DFT results

With revPBE, we obtain for tetragonal TlNaCl2 [P4/mmm] a computed Eg^dir of 3.310 eV.
With hybrid DFT (HSE06), we obtain for tetragonal TiO2 [I4_1/amd] (on the lattice of HfO2) a computed Eg^dir of 3.455 eV. As measured, unstrained TiO2 (anatase, I41/amd) has a smallest direct gap of 3.98 eV (experiment quoted from earlier work).
With HSE06@PBE, we obtain for ZrSnPtSe6 [R3] (+1.6% biaxial strain in the (0001) plane) a computed Eg^dir of 1.381 eV.
Calculations on monoclinic SiGe5N8 [Pm] with DFT (PBEsol) yield a computed Eg^dir of 2.538 eV.
With hybrid DFT (HSE06), we obtain for Hf2Sn2S7Se [Cm] (+1% uniaxial strain along [001]) a computed Eg^dir of 0.950 eV.
Calculations on CdSn3O4 [P4mm] with HSE06@PBE yield a computed Eg^dir of 1.804 eV.
With HSE06@PBE, we obtain for trigonal GeBiSb3Te7 [P3m1] (-1.5% biaxial strain in the (11-20) plane) (remark: doubtful: the step to a band edge, which was taken from another method's bands, may not hold here) a computed Eg^dir of 0.183 eV.
With DFT (LDA), we obtain for rhombohedral InGaO3 [R32] (+4.5% shear strain between [0001] and [1-100]) a computed Eg^dir of 1.482 eV. Experiment gives unstrained InGaO3 (β-Ga2O3 type, C2/m) a band gap of 3.3 eV (approximate).
With PBE+D3, we obtain for cubic Cs3Sb [Fm-3m] (at 2 GPa) a computed Eg^dir of 1.165 eV. Experiment gives Cs3Sb (alloy, Fd-3m) at ambient pressure a band gap of 1.6 eV (300 K).
Calculations on a 2D form of Ga6Te3Se2S (+3% biaxial strain in its plane) with HSE06@PBE yield a computed Eg^dir of 1.831 eV.
With PBE0, we obtain for cubic BaTiO3 [Pm-3m] a computed Eg^dir of 3.933 eV. Experiment gives it a band gap of 3.41 eV (thermal gap from high-temperature equilibrium conductivity (above 600 C), conductivity minimum vs PO2).
With DFT (LDA), we obtain for Al3GaSe6 [R3] a computed Eg^dir of 0.440 eV.